Computed values

rhombohedral Li2 Na1 Rh3 S6 [R-3] (+0.8% uniaxial strain along [0001]) was studied in mTASK, where its conduction-band effective mass equals 0.67 m_e.
tetragonal In1 P1 Pd2 Zr2 [I-42d] was studied in r2SCAN meta-GGA, where its volume equals 19.8 A^3/atom.
rhombohedral silver aluminium diselenide [R3m] was studied in DFT (PBEsol), where its volume equals 24.7 A^3/atom. In experiments on AgAlSe2 (I-42d), the volume is 23.83 Å³/atom (diffraction).
Cs2H2SSe [P-1] (P-1 order with 100% unlike pairs) was studied in PET-OMAD-S (machine-learned potential), where its volume equals 30.8 A^3/atom.
tetragonal Ge1 Sc2 Te1 [I-42d] was studied in DFT (PBEsol), where its calculated minimum vertical band gap equals 0.404 eV.
Within PBEsol+DMFT, β-moly disilicide (-0.8% biaxial strain in the (10-10) plane) is found to have a largest long-lived d-shell local moment in the paramagnetic state of 0.000 Bohr magnetons and a largest instantaneous d-shell moment m_inst of 1.671 Bohr magnetons.
Within DFT (PBEsol), tetragonal ordered InP0.875Sb0.125 [P-4m2] (remark: without LO-TO splitting) is found to have a highest phonon wavenumber at q = 0 (without LO–TO splitting) of 327 cm⁻¹.
O1-nickel(IV) oxide (+3.38% shear strain between [11-20] and [1-100]) was studied in DD-r2SCANH, where its calculated minimum vertical band gap equals 2.320 eV.
Within PET-MAD-S 1.6 (machine-learned potential), monoclinic B3 Ga2 N5 [Cm] is found to have a formation enthalpy of -0.81 eV atom⁻¹.
rhombohedral Cl6 In2 K1 Ti1 [R3] (-2% uniaxial strain along [1-100]) was studied in PET-OMat-S (machine-learned potential), where its strain energy equals 0.206 meV per atom and its σ (uniaxial, tension positive) equals -0.116 GPa.
monoclinic O8 S1 Se1 Te2 [Cm] (-0.8% uniaxial strain along [100]) was studied in DFT (PBEsol), where its strain energy equals 0.391 meV per atom and its σ (uniaxial, tension positive) equals -0.630 GPa.
Within HSE06 hybrid DFT, triclinic Be2 Cd2 S1 Se4 Zn1 [P1] (Cm order with 42% unlike pairs) is found to have a cell parameter a of 3.921 Å, a unit-cell edge length b of 5.558 Å, a unit cell dimension c of 10.60 Å, a density of 4.977 g/cc and an average nearest-neighbor distance ⟨d_NN⟩ of 2.310 Å.
CaTiGe2O7 [C2] (-0.5% biaxial strain in the (001) plane) was studied in HSE06 hybrid DFT, where its volume equals 12.3 A^3/atom.
Fe7Co2Al3 [Immm] (Immm order with 33% unlike pairs) was studied in EAM (force field), where its volume equals 12.4 A^3/atom.
tetragonal Co3 Cu5 [P4mm] was studied in DFT (PBEsol), where its formation enthalpy equals 0.11 eV atom⁻¹.
Nb3Au5 [P4/mmm] was studied in DFT (PBEsol), where its R(589 nm) equals 55.76 %, its real part of the complex refractive index at 589 nm equals 3.707, its optical constant k at λ = 589 nm equals 3.370, its real part of the complex refractive index at 193 nm equals 1.573 and its optical constant k at λ = 193 nm equals 2.211.